First-principles data

[BEEF-vdW] TaVPd10 [C2/m]: magnetization M = 0.1 μ_B/atom
[DFT (r2SCAN)] BaCrPO6 [P312], on the lattice of BaMoPO6: magnetization M = 0.1 μ_B/atom
[hybrid DFT (HSE06)] FeNi3 [I4/mmm]: magnetization M = 1.4 μ_B/atom; vs lab value: FeNi3 (Pm-3m): saturation moment per atom = 1.183 μB (magnetic induction)
[OFR2] FeCo2Si [P4/mmm]: magnetization M = 1.3 μ_B/atom; vs lab value: FeCo2Si (L2_1 Heusler, Fm-3m): saturation moment per atom = 1.492 μB (5 K, SQUID magnetometry)
[hybrid DFT (HSE06)] Ca2MnS3 [P-3m1] (remark: not the ground state): magnetization M = 0.8 μ_B/atom
[DFT-PBEsol] IrCo3 [Pm-3m]: magnetization M = 1.4 μ_B/atom
[DFT-PBEsol] GdSn3 [P4/mmm]: magnetization M = 0.0 μ_B/atom
[DFT-PBEsol] Fe3B [I-42m]: magnetization M = 1.3 μ_B/atom
[hybrid DFT (HSE06)] NbCo6Al5 [Cmmm]: magnetization M = 0.4 μ_B/atom
[DFT-PBEsol] GdAgOSe [P4/nmm], +4.5% biaxial strain in the (001) plane: magnetization M = 1.8 μ_B/atom
[r2SCAN+D3(BJ)] Magnéli phase V8O15, +0.75% uniaxial strain along [010]: magnetization M = 0.4 μ_B/atom
[DFT (r2SCAN)] UNi2Si2 [P4/nmm]: magnetization M = 0.4 μ_B/atom
[DFT-PBEsol] FePt3 [I4/mmm] (remark: not the ground state): magnetization M = 0.0 μ_B/atom; vs lab value: FePt3 (disordered, Fm-3m): saturation moment per atom = 1 μB (disordered by plastic deformation, 24.9 at.% Fe)
[DFT (r2SCAN)] CrV3C2N2 [P-6m2]: magnetization M = 0.4 μ_B/atom
[DFT (LDA)] Fe3Al4 [I4/mmm]: magnetization M = 0.5 μ_B/atom
[HISS] FeCoSi [Pnma]: magnetization M = 1.3 μ_B/atom